Simulation summary

When KLa2Te3 (Immm, No. 71) is calculated with r2SCAN+rVV10, the volume is 35.6 Å³ per atom.
We ran HSE06+D3 on CsGaSi2As4 (I-4m2) and found that its volume is 23.9 Å³ per atom.
We ran DFT-r2SCAN on Nowotny–Juza lithium zinc nitride and found that its volume is 9.6 Å³ per atom. Experiment gives it a volume of 9.67 Å³/atom (diffraction).
When GeSi3 (P-4m2, No. 115) is calculated with r2SCAN+rVV10, the volume is 20.6 Å³ per atom.
We ran optB86b-vdW on GeSeSnTe (Pmc21, No. 26) and found that its volume is 27.4 Å³ per atom.
When BaLa2Te5Zn (I4/mcm, No. 140) is calculated with DFT-HSE06, the volume is 33.3 Å³ per atom.
When BiCuS2 (Pnma, No. 62) is calculated with r2SCAN+rVV10, the volume is 21.6 Å³ per atom. In experiments on it, the volume is 21.85 Å³/atom (diffraction).
We ran DFT-r2SCAN on Au28In7Li3Zn18 (R3, No. 146) and found that its volume is 16.9 Å³ per atom.
When Al2BaLi2N2O2 (P42/m, No. 84) is calculated with DFT-r2SCAN, the volume is 11.9 Å³ per atom.
When Br3Cs2F2In (P4/mmm, No. 123) is calculated with r2SCAN+rVV10, the volume is 30.1 Å³ per atom.
When Mn2Pt2Cu3 (C2/m) is calculated with DFT-r2SCAN, the volume is 13.5 Å³ per atom.
When Ca7Ag24CuF48 (Cm) is calculated with DFT-r2SCAN, the volume is 15.7 Å³ per atom.